{"compound": "In4BAsP2Sb2", "space_group": "Cm, monoclinic", "method": "r²SCAN+rVV10", "volume [Å³ per atom]": 25.9}
{"compound": "VPt2Se4Te2", "space_group": "C2/m, monoclinic", "method": "SCAN+rVV10", "volume [Å³ per atom]": 22.5}
{"compound": "nickel(II) orthosilicate", "space_group": "Fd-3m, cubic", "method": "r²SCAN", "volume [Å³ per atom]": 9.3, "expt.": "volume 9.30 Å³/atom (296 K, diffraction)"}
{"compound": "In2Al5As6Sb", "space_group": "R3m, rhombohedral", "system": "ε_biax = -1.5% in the (0001) plane", "method": "r²SCAN", "volume [Å³ per atom]": 24.7}
{"compound": "HfTiNbSe6", "space_group": "R3, rhombohedral", "method": "vdW-DF-cx", "volume [Å³ per atom]": 22.0}
{"compound": "NiO", "space_group": "R-3m", "system": "-2% uniaxial strain along [1-100]", "method": "r²SCAN", "volume [Å³ per atom]": 9.0, "expt.": "unstrained NiO (Fm-3m): volume 9.08 Å³/atom (diffraction)"}
{"compound": "Cu3O", "space_group": "P6_322, hexagonal", "method": "GGA-PBEsol", "volume [Å³ per atom]": 11.0}
{"compound": "arsenic mononitride", "space_group": "C2/m, monoclinic", "method": "HSE06+D3(BJ)", "volume [Å³ per atom]": 22.5}
{"compound": "La3CuNi", "space_group": "Cmcm, orthorhombic", "method": "HSE12s", "volume [Å³ per atom]": 27.1}
{"compound": "HfZrTa2Si2", "space_group": "Fmm2", "method": "r²SCAN", "volume [Å³ per atom]": 17.2}
{"compound": "TiZr2Al", "space_group": "I4/mmm, tetragonal", "method": "r²SCAN", "volume [Å³ per atom]": 19.7}
{"compound": "ZrPdCu", "space_group": "I4mm, tetragonal", "method": "r²SCAN+SOC", "volume [Å³ per atom]": 16.3}
{"compound": "ZrSnS2Te2", "space_group": "P3m1", "system": "+0.75% uniaxial strain along [11-20]", "method": "r²SCAN+D3(BJ)", "volume [Å³ per atom]": 27.4}
{"compound": "Ti3Mg5", "space_group": "Pmmm, orthorhombic", "method": "HSE", "remark": "doubtful: it relaxed to a cell whose proportions differ from the given one's by over 8%", "volume [Å³ per atom]": 20.1}
{"compound": "SrMgZnIn2", "space_group": "I-4m2, tetragonal", "method": "GGA-PBEsol", "volume [Å³ per atom]": 25.3}
{"compound": "hexagonal Pd2Ge", "space_group": "P-62m", "system": "+3% biaxial strain in the (0001) plane", "method": "GGA-PBEsol", "volume [Å³ per atom]": 14.7}
{"compound": "K2NiSe2", "space_group": "Immm, orthorhombic", "method": "GGA-PBEsol", "volume [Å³ per atom]": 24.9}
{"compound": "SnZn3SSe3", "space_group": "P3m1, trigonal", "method": "r²SCAN", "volume [Å³ per atom]": 24.8}
{"compound": "CdZn3Se2Te2", "space_group": "R3m, rhombohedral", "method": "WC", "volume [Å³ per atom]": 27.0}
{"compound": "RbCrTeS", "space_group": "Cm, monoclinic", "method": "PET-OMat-S (machine-learned potential)", "volume [Å³ per atom]": 26.9}
{"compound": "Mg2C3", "space_group": "Pnnm", "method": "rev-vdW-DF2", "volume [Å³ per atom]": 12.7}
{"compound": "monoclinic ZrO2", "space_group": "P21/c", "system": "-3.6% uniaxial strain along [010]", "method": "r²SCAN", "volume [Å³ per atom]": 11.7, "expt.": "unstrained ZrO2 (P21/c): volume 11.73 Å³/atom (298 K, diffraction)"}
{"compound": "strontium metasilicate", "space_group": "Pm-3m, cubic", "system": "under 10 GPa", "method": "SG4", "volume [Å³ per atom]": 9.4, "expt.": "SrSiO3 (C2/c) at ambient pressure: volume 14.87 Å³/atom (293 K, diffraction)"}
{"compound": "AlRuPdIn", "space_group": "F-43m", "method": "PET-OMat-S (machine-learned potential)", "volume [Å³ per atom]": 15.7}